Calculated properties

| Crystal | Space group | Case | Functional | Remark | Valence band maximum below the vacuum level [eV] | measured |
|---|---|---|---|---|---|---|
| orthorhombic Ag2GeS3 | Cmc2_1, no. 36 | (100) surface, film 5.8 angstroms in thickness | DFT (LDA) | - | 5.85 | - |
| rhombohedral ordered MgS0.6Se0.4 | R3m, no. 160 | (11-20) surface, film 6.2 angstroms in thickness | rSCAN | - | 6.35 | - |
| tetragonal BaTe3 | P-42_1m, no. 113 | (100) surface, film 7.9 angstroms in thickness | DFT-PBE | - | 4.43 | - |
| rhombohedral MoS2 | - | 2D form, 4-layer slab | PBE+D3(BJ) | doubtful | 5.06 | MoS2 (2H monolayer, P63/mmc): ionisation energy = 6.02 eV (monolayer, UPS) |
| HfTiO4 | C2/m | (110) surface, 10.9 Å film | DFT-PBEsol | - | 7.30 | - |
| monoclinic SiO2 | Cc, no. 9 | (010) surface, film 8.8 angstroms in thickness | BLYP+D3(BJ) | - | 6.33 | SiO2 (amorphous): ionisation energy = 9.4 eV |
| AlN | F-43m | (110) surface, 4.6 Å film | DFT-PBE | - | 5.15 | AlN (P63mc): ionisation energy = 9.5 eV (air-exposed epitaxial film, unchanged after sputter and anneal, synchrotron ARUPS) |
| rhombohedral BiAsSe2Te | R3m, no. 160 | 2D form, 1L | r2SCAN+D3(BJ) | doubtful | 6.00 | - |
| Al4N3F3 | C2 | (100) surface, 4.1 Å film | DFT-PBE | - | 4.42 | - |
| 1T-SnSe2 | P-3m1 | sheet, 3 layers | r2SCAN+rVV10 | - | 6.24 | - |
| alpha-GeSe | Pnma | sheet, 3 layers | rev-vdW-DF2 | - | 4.71 | GeSe (orthorhombic (GeS-type, Pnma)): ionisation energy = 5.47 eV (photoemission) |
| monoclinic In3Se2S | Cm, no. 8 | 2D form, 1L | PBE+D3(BJ) | - | 6.09 | - |